First-principles data

We ran r2SCANh on CrSn7O16 (#148) and found that its atomic volume is 10.7 Å³/atom.
We ran r²SCAN on AlSe (#160) and found that its atomic volume is 26.1 Å³/atom.
We ran HSE on ordered Sr0.8Ca0.2O (#166) and found that its atomic volume is 16.4 Å³/atom.
When BaHgSnS4 (#40) is calculated with r2SCAN+rVV10, the atomic volume is 27.9 Å³/atom. When BaHgSnS4 (Pnn2) is measured, the volume is 27.66 Å³/atom (diffraction).
We ran HSE on Mg2InTaO6 (#146) and found that its atomic volume is 11.2 Å³/atom.
We ran r2SCAN+rVV10 on Ta2Cr3Si (#194) and found that its atomic volume is 13.5 Å³/atom.
We ran r²SCAN on Gd6MnPo2 (#189) and found that its atomic volume is 30.0 Å³/atom.
We ran r²SCAN on Ru2Ir5 (R-3m) and found that its atomic volume is 14.0 Å³/atom.
We ran r²SCAN on ScFe4Al8 (I4/mmm) and found that its atomic volume is 14.2 Å³/atom.
We ran r2SCAN+U on CdMn23F48 (#1) and found that its atomic volume is 13.0 Å³/atom.
When SrMg2O3 (#71) is calculated with HSE, the atomic volume is 12.2 Å³/atom.
When DyNiSi2 (#63) is calculated with r²SCAN, the atomic volume is 16.0 Å³/atom.
We ran r²SCAN on ZnAlSbS (#160) and found that its atomic volume is 24.7 Å³/atom.
We ran r²SCAN on PtAlGe (#216) and found that its atomic volume is 17.3 Å³/atom.
When CaNi2Si (#194) is calculated with r²SCAN, the atomic volume is 16.7 Å³/atom. As measured, it has a volume of 17.16 Å³/atom (diffraction).
We ran r²SCAN on BiGa7(BF4)8 (#121) and found that its atomic volume is 16.0 Å³/atom.